| Formula | Symmetry | Case | Theory | Remark | Result | experiment |
|---|---|---|---|---|---|---|
| MoRh3Al2 | P4/mmm | - | PBEsol | - | heat of formation -0.76 eV per atom | - |
| HfAsO4F | C2/m | - | PBEsol | - | calculated min. direct gap 4.426 eV | - |
| Ba2SrAu3In9 | Fmm2 | - | PET-MAD-S 1.6 (machine-learned potential) | - | volume 27.4 Å3/atom | - |
| LaHgPb | P63mc | lattice parameters set to EuHgPb values | HSE06 | - | DOS within ~0.2 eV of EF 0.846 states/eV per atom | - |
| KNbO3 | Pm-3m | -1% uniaxial strain along [001] | r2SCAN+D3(BJ)-ATM | - | volume 12.6 Å3/atom | unstrained KNbO3 (P4mm): volume = 12.98 Å³/atom (diffraction) |
| Pb3SnTe4 | C2/m | - | CHGNet 0.3.0 (machine-learned potential) | - | volume 34.8 Å3/atom | - |
| CoNiSi4 | Pmmn | (100) plane strained biaxially by +1.5% | WC | - | DOS within ~0.4 eV of EF 0.212 states/eV per atom; strain energy Es 5.579 meV/atom; average in-plane stress (σxx + σyy)/2 (tensile > 0) 4.566 GPa | - |
| Mo3Ru3AgAl | Pmm2 | - | WC | - | DOS within ~0.2 eV of EF 0.973 states/eV per atom | - |
| HfZrTi2Pd4Cu4In4 | I-42m | - | PET-OMat-S (machine-learned potential) | - | volume 16.7 Å3/atom | - |
| YBO2Se | Cmc21 | uniaxial [010] strain of -1.2% | PBEsol | - | calculated min. direct gap 2.725 eV | - |
| tantalum pentoxide | Cmmm | - | HSE06 | - | volume 13.7 Å3/atom | Ta2O5 (Pmmm): volume = 12.73 Å³/atom (diffraction) |
| calcium squarate | I41/amd | - | PBEsol | - | heat of formation -1.18 eV per atom | - |
| LiLuNiGe | F-43m | - | PBEsol | doubtful | static dielectric constant 28.0 | - |
| C11b Cr2Al | I4/mmm | - | LDA | - | volume 11.9 Å3/atom | - |
| Zr5SSe9 | P3m1 | pressure: 1.5 GPa | HISS | - | calculated band-gap energy 1.12 eV | - |
| WOBr2I2 | P1 | - | M05-2X | - | calculated band-gap energy 3.15 eV | - |
| Ti4Se6TeS | P1 | - | r2SCAN+D3(BJ)-ATM | doubtful: it includes the strain energy of another functional's geometry | heat of formation -1.28 eV per atom | - |
| Cd3Hg2ZnSe6 | P3m1 | lattice parameters set to Cd3Hg2ZnS6 values | HSEsol | - | calculated band-gap energy 0.88 eV | - |
| UFeGa | P-62m | - | PBEsol | - | heat of formation -0.20 eV per atom | - |
| β-manganese dioxide | - | +1.5% (001) biaxial strain, out-of-plane dimension fixed | HSE06 | - | calculated min. direct gap 1.641 eV; largest local magnetic moment (spin contribution) 2.555 μ_B; strain energy Es 7.166 meV/atom; average in-plane stress (σxx + σyy)/2 (tensile > 0) 8.091 GPa | unstrained MnO2 (pyrolusite, P42/mnm): band gap = 0.25 eV; unstrained MnO2 (rutile, P42/mnm): ordered moment = 2.34 μB (for Mn, neutron scattering) |
| Ti2Nb5 | C2/m | - | PBEsol | - | frequency of the lowest Γ-point optical mode (negative values denote imaginary frequencies) 79.16 cm-1 | - |
| silver arsenate | P-43n | -3% (001) biaxial strain, out-of-plane dimension fixed | r2SCAN-L | - | calculated band-gap energy 0.00 eV | Ag3AsO4 (P-43n): optical gap = 1.55 eV (from a Tauc plot for direct transitions, at an unstated temperature, by diffuse reflectance, on a powder) |
| RbKCdO2 | I4mm | -3% biaxial strain in the (001) plane | revTPSS | - | volume 22.6 Å3/atom | - |
| AgAu | R-3m | - | HSE06 | - | DOS within ~0.2 eV of EF 0.224 states/eV per atom; ⟨vF⟩ 16.16 10⁵ m/s | - |
| Ta3Mo4 | I4mm | - | r2SCAN | - | heat of formation -0.15 eV per atom | - |
| GaNi2Al | Fm-3m | - | HSE12s | - | DOS within ~0.2 eV of EF 0.284 states/eV per atom; ⟨vF⟩ 10.74 10⁵ m/s | - |
| In5N3As2 | I4/mmm | - | LAK | doubtful: it includes the strain energy of another functional's geometry | heat of formation 0.35 eV per atom | - |
| Ti2Co3Al | P4/mmm | - | PBEsol | - | frequency of the lowest Γ-point optical mode (negative values denote imaginary frequencies) 132.5 cm-1 | - |
| RbSrSb | P63/mmc | - | HSE06 | - | heat of formation -0.83 eV per atom | - |
| RhNiCuIn2 | P3m1 | pressure: 3 GPa | r2SCAN | - | DOS within ~0.2 eV of EF 0.511 states/eV per atom | - |
| LiCoN | Pmn21 | (010) plane strained biaxially by +1.5% | MACE-MPA-0 (machine-learned potential) | - | strain energy Es 1.449 meV/atom; average in-plane stress (σxx + σyy)/2 (tensile > 0) 1.587 GPa | - |
| TaNbS4 | P1 | - | vdW-DF-cx | - | DOS within ~0.4 eV of EF 0.651 states/eV per atom | - |